First-principles data

r2SCAN+rVV10 run on K₂CuRhBr₆ (space group R3̄, #148), treated as non-magnetic finished: volume = 26.0 Å³/atom
r2SCAN+U+rVV10 run on RbCrCl₃ (space group P4/mbm, #127) finished: energy above competing phases = -11 meV/atom
r²SCAN run on NaCl (space group C2/m) finished: volume = 31.4 Å³/atom; vs experiment: NaCl (Fm-3m): volume = 22.43 Å³/atom (298 K, diffraction)
r²SCAN run on SrMo₂O₇ (space group Cmme, #67) finished: energy of formation = -2.45 eV/atom
r2SCAN+U run on Ba₂Co₂O₅ (space group P2₁/c, #14) finished: calculated least direct gap = 2.13 eV
r2SCAN+rVV10 run on Na₃LaSb₂ (space group P2₁/m, #11) finished: energy above competing phases = 47 meV/atom
r²SCAN run on Tl2Hg3S4 (space group C2/c) finished: energy given off on taking up O2 = 4.13 eV per molecule, mass that the first step takes up as O2 = 5.6 %
HSE06 run on CoI2 (space group R-3m) finished: calculated least direct gap = 2.74 eV
r²SCAN run on Mg₂NiH₆ (space group Fm3̄m, #225) finished: net moment = 0.00 μB/atom
r²SCAN run on HfTi2B6 (space group P6/mmm) finished: volume = 9.0 Å³/atom
r2SCANh run on LuSBr (space group Pnma, #62) finished: energy of formation = -2.20 eV/atom
PBEsol run on Sm₅NiBi₃ (space group P6₃/mcm, #193) finished: volume = 26.9 Å³/atom
r²SCAN run on LiV4O5 (space group C2/m) finished: density = 5.18 g/cm³, energy above competing phases = -5 meV/atom, cohesive energy = 5.83 eV/atom, states at Fermi level = 0.22 per eV per atom
r²SCAN run on LaRhSn (space group C2/m, #12) finished: energy of formation = -0.94 eV/atom
PBE run on Cr₂BPS₆ (space group P2₁/m, #11) finished: largest atomic moment = 2.48 μB, magnetisation = 0.00 T, lead of parallel spins over the best other order = -148 meV per magnetic atom
r²SCAN run on Hg₃O(SO₄) (space group R3m, #160), treated as non-magnetic finished: volume = 16.1 Å³/atom
r2SCAN+rVV10 run on TlSbP2Se6 (space group P-31c) finished: volume = 28.0 Å³/atom
r²SCAN run on BaPdHgPb₂ (space group P4/nmm, #129) finished: net moment = 0.00 μB/atom
PBE run on MnNiPd (space group Imm2, #44) finished: density = 9.22 g/cm³, energy above competing phases = 91 meV/atom, cohesive energy = 4.23 eV/atom, states at Fermi level = 0.80 per eV per atom
r²SCAN run on CsNiPd₄As₃ (space group Cmcm, #63) finished: net moment = 0.00 μB/atom
r²SCAN run on VMoC₂ (space group P6₃/mmc, #194) finished: bulk modulus = 321 GPa
PBE run on Mn₄NiPt₃ (space group P4/mmm, #123) finished: net moment = 0.00 μB/atom
r2SCAN+U run on BaCr(CO₃)₂ (space group I4/m, #87) finished: density = 3.56 g/cm³, energy above competing phases = 128 meV/atom
r2SCAN+rVV10 run on Cs2CoGaO4 (space group P1) finished: energy of formation = -1.75 eV/atom
HSE06 run on KSnS₃ (space group P1̄, #2) finished: calculated band gap = 2.30 eV
r2SCAN+rVV10 with independent particles and HSE06's gap, at long wavelengths run on Sr₃SnSe₄ (space group R3m, #160), gap: HSE06, wavelength: 589, thickness: 500 finished: long-wave refractive index by independent particles = 2.70, long-wave birefringence by independent particles = 0.016
r2SCAN+U run on AgFe3O6 (space group R3) finished: largest atomic moment = 3.91 μB, magnetisation = 0.33 T, lead of parallel spins over the best other order = -139 meV per magnetic atom
r2SCAN+U run on spinel NiFe2O4 (space group Fd-3m) finished: density = 5.17 g/cm³, energy above competing phases = 121 meV/atom; vs experiment: density = 5.37 g/cm³ (trevorite, X-ray)
PBE0 run on KF₂ (space group I4/mmm, #139) finished: calculated band gap = 5.05 eV
PBEsol+DMFT at 600 K run on MnHf(BO₃)₂ (space group R3̄, #148), double counting: following, kelvin: 600 finished: magnetic ions' share of the states at the poorer edge of the gap by DMFT, taken as 0 if there is no gap or a wide band sets it = 0.0 %, mean lasting moment of the Mn atoms by DMFT = 4.9 μB
r2SCAN+rVV10 run on Rb₂LiMgCl₅ (space group P4/mmm, #123) finished: calculated band gap = 4.63 eV
PBE run on HfIr₂ (space group Fd3̄m, #227) finished: volume = 16.9 Å³/atom